Calculated properties

## B2 CoAl (Pm-3m)
BEEF-vdW results
net spin moment: 0.0 μB per atom

## Er (P6₃/mmc)
OFR2 results
remark: 4f moments left out
net spin moment: 0.0 μB per atom
experiment: saturation moment per atom 8.8 μB (hcp, in strong magnetic field)

## SrFe₂As₂ (I4/mmm)
HSEsol results
remark: in its own antiferromagnetic order
net spin moment: 0.0 μB per atom

## θ-Fe₃C
OFR2 results
net spin moment: 1.5 μB per atom
experiment: saturation moment per atom 1.2 μB (cementite, 291 K, average per Fe atom at 18 C)

## spinel FeCr2S4 (Fd-3m)
vdW-DF-cx results
net spin moment: 0.3 μB per atom
experiment: saturation moment per atom 0.227 μB (spinel)

## full-Heusler Co₂MnGe
MS2 results
net spin moment: 1.2 μB per atom
experiment: saturation moment per atom 1.27 μB (low temperature compared to Tc, SQUID magnetometry)

## 1T-VSe₂ (P-3m1)
DFT-PBE results
remark: in its own antiferromagnetic order
net spin moment: 0.0 μB per atom

## K₂EuSiSe₅ (P2₁/c)
r²SCANh results
net spin moment: 0.8 μB per atom

## Ni2TiSn (Fm-3m)
revPBE results
net spin moment: 0.0 μB per atom

## cubic VO
optB86b-vdW results
remark: in its own antiferromagnetic order
net spin moment: 0.0 μB per atom

## CuAl₂O₄ spinel
PBE+D3 results
net spin moment: 0.1 μB per atom

## GdAgGe (P-62m)
BLYP results
net spin moment: 2.3 μB per atom

## marcasite-type CrSb₂
MS2 results
remark: in its own antiferromagnetic order
net spin moment: 0.0 μB per atom
experiment: CrSb2 (I4/mcm): saturation moment per atom 0.4 μB (saturation moment)

## Ti₅Ge₃ (P6₃/mcm)
PBE+D3 results
net spin moment: 0.0 μB per atom

## L21 Ni₂MnIn
DFT (LDA) results
net spin moment: 1.0 μB per atom
experiment: saturation moment per atom 1.085 μB (low-temperature magnetization)

## Pb2MnO4 (P-421c)
vdW-DF3-opt2 results
remark: in its own antiferromagnetic order
net spin moment: 0.0 μB per atom

## B2 ScIr (Pm-3m)
HSEsol results
net spin moment: 0.0 μB per atom

## FeGe(OH)₆ (P1)
revPBE+D3 results
remark: D3 may have made this false
net spin moment: 0.3 μB per atom

## millerite (NiS) (R3m)
DFT-PBEsol results
net spin moment: 0.0 μB per atom

## MnPSe₃ (R-3)
rev-vdW-DF2 results
remark: in its own antiferromagnetic order
net spin moment: 0.0 μB per atom

## Rb2CuCl4 (Cmce)
DFT-r2SCAN results
net spin moment: 0.1 μB per atom

## Gd₅Si₃ (P6₃/mcm)
r²SCAN+rVV10 results
net spin moment: 4.8 μB per atom

## A15 Cr₃Ga
revPBE+D3 results
net spin moment: 0.0 μB per atom

## tetragonal Fe₂B
PBE0 results
net spin moment: 1.7 μB per atom
experiment: saturation moment per atom 1.27 μB (CuAl2 type)

## C15 CePt₂
PBE0 results
remark: in its own antiferromagnetic order
net spin moment: 0.0 μB per atom

## TiOCl (Pmmn)
SCAN results
remark: in its own antiferromagnetic order
net spin moment: 0.0 μB per atom

## hcp Co
rVV10 results
net spin moment: 1.6 μB per atom
experiment: saturation moment per atom 1.71 μB (298 K)

## C15 ZrZn₂
optB86b-vdW results
net spin moment: 0.3 μB per atom
experiment: saturation moment per atom 0.04 μB (0 K, sample A)

## CeS (Fm-3m)
RPBE results
remark: in its own antiferromagnetic order
net spin moment: 0.0 μB per atom

## Ni₃Si (Pm-3m)
BEEF-vdW results
net spin moment: 0.0 μB per atom

## B2 TiNi (Pm-3m)
BLYP results
net spin moment: 0.0 μB per atom

## Zr₂Ga (I4/mcm)
vdW-DF3-opt2 results
net spin moment: 0.0 μB per atom